ytterbium(II) iodide (Pnnm, #58) (shear strain of +3.6% between the [001] and [100] directions) was studied in DFT-HSE06 (remark: doubtful: two programs disagree under PBEsol; 4f levels left out), where its calculated direct gap E_g,dir equals 4.644 eV.
Within DD-PBE0, CaZrSiGeO7 (P1) is found to have a calculated direct gap E_g,dir of 7.596 eV.
Within HSE06+D3(BJ), bismuthinite (bismuth(III) sulfide) (Pnma, #62) (under biaxial strain of -1.5% in the (100) plane) is found to have a calculated direct gap E_g,dir of 2.026 eV. Measurements on Bi2S3 (Pnma) find a smallest direct gap of 1.7 eV (electrodeposited film).
Within M06-HF, La2Y3ScO9 (P3m1) is found to have a calculated direct gap E_g,dir of 12.00 eV.
C8H14O6Te2 (P-1, #2) was studied in B3LYP+SOC, where its calculated direct gap E_g,dir equals 5.496 eV.
Within HSEsol, Pb3Zn3S2Se4 (Cm, #8) is found to have a calculated direct gap E_g,dir of 1.726 eV.
Within DD-r2SCANH, C3H6N6O5 (P21/c, #14) (pressure: 1.5 GPa) is found to have a calculated direct gap E_g,dir of 4.715 eV.
CH6BF4N3 (R3m) (at 3 GPa) was studied in HSE06+D3, where its calculated direct gap E_g,dir equals 7.431 eV and its directional harmonic mean hole mass ⟨1/m_h*⟩⁻¹ equals 2.957 m_e. Measurements on CH6BF4N3 (R3m) at ambient pressure find an optical gap of 6.42 eV (UV transmission cut-off edge).
Within DFT (LDA), CaNb2S6 (C2/m, #12) is found to have a calculated direct gap E_g,dir of 1.043 eV.
Within DFT-HSE06, LuSF (R-3m) is found to have a calculated direct gap E_g,dir of 4.318 eV and a directional harmonic mean hole mass ⟨1/m_h*⟩⁻¹ of 0.535 m_e.
Within DFT (LDA), C3I3N3 (R-3c, #167) (pressure: 3 GPa) is found to have a calculated direct gap E_g,dir of 1.551 eV.
ZrRuCoGa (F-43m, #216) was studied in DFT-HSE06 (remark: doubtful), where its calculated direct gap E_g,dir equals 0.373 eV.
C12H12N2O2 (P-1, #2) (pressure: 3 GPa) was studied in HSE06+D3, where its calculated direct gap E_g,dir equals 2.005 eV and its directional harmonic mean hole mass ⟨1/m_h*⟩⁻¹ equals 3.335 m_e.
Within DFT-PBEsol, Bi2SeO6 (Cmce) is found to have a calculated direct gap E_g,dir of 0.739 eV.
Within DFT (LDA), SrPbHf2O6 (Imm2, #44) is found to have a calculated direct gap E_g,dir of 3.649 eV.
Within rev-vdW-DF2, C2H3AgClN (P21/m, #11) (pressure: 4.5 GPa) is found to have a calculated direct gap E_g,dir of 2.827 eV.